Computed values

C<sub>7</sub>H<sub>7</sub>Cl<sub>2</sub>CuN<sub>7</sub> in #2, at 3 GPa by HSE06+D3(BJ) -> maximum local spin moment 0.674 μ_B
Hf<sub>2</sub>NbGa in #63, on the lattice of Hf2NbAl by DFT (r2SCAN) -> mean nearest-neighbour distance 2.877 angstrom, mean Ga-site bond distance (CN = 12) 3.022 angstrom
K<sub>4</sub>HgP<sub>2</sub> in #166 by DFT-PBEsol -> average volume per atom 34.9 Å³/atom; vs experiment: volume 35.78 Å³/atom (diffraction)
Ga<sub>4</sub>Se<sub>3</sub>S<sub>2</sub> in #12 by DFT (LDA) (remark: doubtful: it includes the strain energy of another functional's geometry) -> formation energy per atom -0.50 eV atom⁻¹